Simulation summary

| Compound | Space group | Case | measured | Theory | Remark | Result |
|---|---|---|---|---|---|---|
| Pr3Pt3Bi4 | I-43d, cubic | compare: mixture | - | RPBE | 4f levels left out | V0 (RPBE) 27.39 Å³/atom; ΔEf (RPBE) -0.823 eV per atom |
| MnNiSn | F-43m | compare: mixture | - | RPBE | - | V0 (RPBE) 17.73 Å³/atom; ΔEf (RPBE) -0.090 eV per atom; RPBE max. site moment 3.56 μ_B |
| monoclinic Cu2SiS3 | - | compare: mixture | - | RPBE | - | V0 (RPBE) 18.52 Å³/atom; ΔEf (RPBE) -0.381 eV per atom |
| CsInTe3 | P21/c, monoclinic | compare: mixture | - | RPBE | - | V0 (RPBE) 56.05 Å³/atom; ΔEf (RPBE) -0.624 eV per atom |
| ScP2 | P21/c | compare: mixture | - | RPBE | - | V0 (RPBE) 17.50 Å³/atom; ΔEf (RPBE) -0.897 eV per atom |
| Li3NbO4 (trilithium niobate) | P2/c, monoclinic | compare: structure | Li3NbO4 (C2/m): volume 9.39 Å³/atom (20 K, diffraction) | RPBE | - | V0 (RPBE) 9.93 Å³/atom; ΔEf (RPBE) -2.284 eV per atom |
| ordered LaSb0.5As0.5 | R-3m, rhombohedral | compare: mixture | - | RPBE | - | V0 (RPBE) 33.19 Å³/atom; ΔEf (RPBE) -1.396 eV per atom |
| Cs2Rb2Al5F19 | P4/mmm, tetragonal | compare: mixture | - | RPBE | - | V0 (RPBE) 15.80 Å³/atom; ΔEf (RPBE) -3.197 eV per atom |
| jadeite (NaAlSi2O6) | C2/c | compare: mixture | volume 10.04 Å³/atom (213 K, diffraction), formation enthalpy -3.1403 eV/atom (jadeite, 298 K, calorimetry) | RPBE | - | V0 (RPBE) 10.76 Å³/atom; ΔEf (RPBE) -2.551 eV per atom |
| AgHgAsTe3 | Cc, monoclinic | compare: mixture | - | RPBE | - | V0 (RPBE) 35.16 Å³/atom; ΔEf (RPBE) -0.023 eV per atom |
| Mg2NbN3 | C2/m | compare: structure | - | RPBE | - | V0 (RPBE) 10.81 Å³/atom; ΔEf (RPBE) -0.833 eV per atom |
| VTcB2 | I41md, tetragonal | compare: mixture | - | RPBE | - | V0 (RPBE) 9.59 Å³/atom; ΔEf (RPBE) -0.629 eV per atom |
| Zn2BeCrN4 | I-4, tetragonal | compare: mixture | - | RPBE | - | V0 (RPBE) 10.61 Å³/atom; ΔEf (RPBE) -0.183 eV per atom |
| Fe2TiGa | Fm-3m, cubic | compare: mixture | volume 12.54 Å³/atom (diffraction) | RPBE | - | V0 (RPBE) 12.70 Å³/atom; ΔEf (RPBE) -0.309 eV per atom; RPBE max. site moment 0.66 μ_B |
| KCdAs | P63/mmc, hexagonal | compare: structure | - | RPBE | - | V0 (RPBE) 33.19 Å³/atom; ΔEf (RPBE) -0.407 eV per atom |
| Na2ZnO2 | Ibam, orthorhombic | compare: structure | Na2ZnO2 (phase not stated): formation enthalpy -188 kcal/mol (298 K) | RPBE | - | V0 (RPBE) 14.42 Å³/atom; ΔEf (RPBE) -1.242 eV per atom |
| Ca2NF (calcium nitride fluoride) | I41/amd, tetragonal | compare: mixture | - | RPBE | - | V0 (RPBE) 16.51 Å³/atom; ΔEf (RPBE) -1.877 eV per atom |
| BiCuSeCl2 | Pnma, orthorhombic | compare: mixture | - | RPBE | - | V0 (RPBE) 31.79 Å³/atom; ΔEf (RPBE) -0.552 eV per atom |
| Al3B2P3O12(PO4)2 | I-4, tetragonal | compare: mixture | - | RPBE | - | V0 (RPBE) 13.83 Å³/atom; ΔEf (RPBE) -2.321 eV per atom |
| Rh2CuSi | Fm-3m, cubic | compare: mixture | - | RPBE | - | V0 (RPBE) 13.04 Å³/atom; ΔEf (RPBE) -0.513 eV per atom |
| Cs2PdBr3Cl | Amm2, orthorhombic | compare: mixture | - | RPBE | - | V0 (RPBE) 48.48 Å³/atom; ΔEf (RPBE) -1.282 eV per atom |
| Sr3Ta5O15 | P4/mmm, tetragonal | compare: mixture | - | RPBE | - | V0 (RPBE) 14.21 Å³/atom; ΔEf (RPBE) -2.812 eV per atom |
| K2PtAt6 | P4/mnc, tetragonal | compare: unasked | - | RPBE | - | V0 (RPBE) 48.44 Å³/atom; ΔEf (RPBE) -0.585 eV per atom |
| RbLiMgI4 | I-4 | compare: mixture | - | RPBE | - | V0 (RPBE) 52.12 Å³/atom; ΔEf (RPBE) -1.252 eV per atom |